Simulation summary

Q: What does MS2 give for a two-dimensional (2D) nanosheet of hafnium silicon telluride (+0.5% biaxial strain in its plane)?
A: The calculated band gap is 0.00 eV.

Task: estimate the mBJ result for HfV3O8 (P-4m2).
Answer: net magnetic moment μ 0.25 Bohr magnetons per atom

Task: estimate the PET-OMat-S (machine-learned potential) result for cristobalite-type germanium dioxide (P4_12_12, #92) (remark: without LO-TO splitting).
Answer: top zone-centre optical mode 889 cm-1
As measured, GeO2 (rutile-type, P42/mnm) has a highest zone-centre phonon of 873 cm⁻¹ (300 K, micro-Raman spectroscopy).

Task: estimate the SevenNet-l3i5+D3(BJ) (machine-learned potential) result for Ba2ZrPbO6 (P4/mmm, #123).
Answer: lowest q = 0 optical phonon frequency ν_opt (minus sign if imaginary) 68.81 cm-1

Q: What does DFT (PBEsol) give for wurtzite magnesium telluride (P6_3mc, #186)?
A: The calculated band gap is 2.39 eV.
In experiments on it, the band gap is 3.49 eV (β, wurtzite, direct).

Task: estimate the r2SCAN meta-GGA result for HfZrTiN3 (C2/m).
Answer: E_f -1.89 eV per atom

Task: estimate the HSEsol result for Zn2ZrTiO6 (C2/m, #12).
Answer: calculated band gap 3.81 eV

Task: estimate the r2SCAN meta-GGA result for a two-dimensional (2D) nanosheet of Hf2TiSnS8.
Answer: EA 5.75 eV

Q: What does PET-OMat-S (machine-learned potential) give for ZrSi7C8 (P3m1, #156) (remark: without LO-TO splitting)?
A: The top zone-centre optical mode is 889 cm-1.

Task: estimate the revTPSS result for SiSn (P-3m1) (remark: doubtful).
Answer: density of states N(E) averaged over approximately EF ± 0.2 eV 0.269 states/eV per atom

Task: estimate the DFT (PBEsol) result for TiRuO4 (Cmmm).
Answer: longest Ti–neighbour distance in the first coordination sphere 1.988 Å

Q: What does DFT (PBE) give for VNiSi (F-43m)?
A: The density of states N(E) averaged over approximately EF ± 0.2 eV is 1.325 states/eV per atom, the average Fermi velocity is 1.333 10⁵ m/s, the degree of spin polarisation around EF is 84.24 % and the highest spin magnetic moment among all atomic sites is 0.791 Bohr magnetons.

Q: What does revPBE+D3(BJ) give for Cd3Hg2S4Se (R3m)?
A: The bulk modulus K is 57 GPa.

Q: What does DFT (PBE) give for ordered Si0.5Ge2.5N4 (Cc, #9) (-0.8% biaxial strain in the (001) plane)?
A: The calculated minimum vertical band gap is 3.096 eV.

Task: estimate the DFT (PBE) result for Bi3Cu3Sn2 (Pmm2, #25).
Answer: calculated band gap 0.00 eV

Task: estimate the DFT (PBEsol) result for HfCrN2 (P3m1, #156) (remark: not the ground state).
Answer: density of states N(E) averaged over approximately EF ± 0.2 eV 0.587 states/eV per atom, average Fermi velocity 3.469 10⁵ m/s, degree of spin polarisation around EF -15.10 % and highest spin magnetic moment among all atomic sites 1.950 Bohr magnetons

Q: What does PBE+D3(BJ) give for Mo3VS7Se (Cm, #8) (+1.12% shear strain between [001] and [010])?
A: The mean distance to the closest neighbouring atom is 2.380 Å, the minimum first-shell coordination distance d_min of Mo is 2.385 Å and the longest Mo–neighbour distance in the first coordination sphere is 2.515 Å.

Q: What does HSE06 hybrid DFT give for a two-dimensional (2D) nanosheet of antimony telluride?
A: The calculated minimum vertical band gap is 1.282 eV.

Task: estimate the PET-OMat-S (machine-learned potential) result for Mg3CdN2I2 (Cmm2, #35) (remark: without LO-TO splitting).
Answer: top zone-centre optical mode 543 cm-1

Q: What does DFT (PBE) give for RhCoAl2 (P4/mmm, #123) (-0.75% uniaxial strain along [100])?
A: The lowest q = 0 optical phonon frequency ν_opt (minus sign if imaginary) is 164.5 cm-1.

Q: What does PET-OMat-S (machine-learned potential) give for Ni4GeSi3 (Pm) (remark: without LO-TO splitting)?
A: The top zone-centre optical mode is 391 cm-1.

Task: estimate the DFT (PBE) result for YCr4Fe8 (I4/mmm, #139).
Answer: a 8.300 Å and c-axis lattice parameter 4.694 Å

Q: What does HSE06@PBE give for RbAgO (I4/mmm, #139) (-1.5% biaxial strain in the (001) plane)?
A: The calculated band gap is 3.03 eV.

Q: What does DFT (PBEsol) give for Nb2CO (P3m1, #156)?
A: The density of states N(E) averaged over approximately EF ± 0.2 eV is 0.291 states/eV per atom and the average Fermi velocity is 2.779 10⁵ m/s.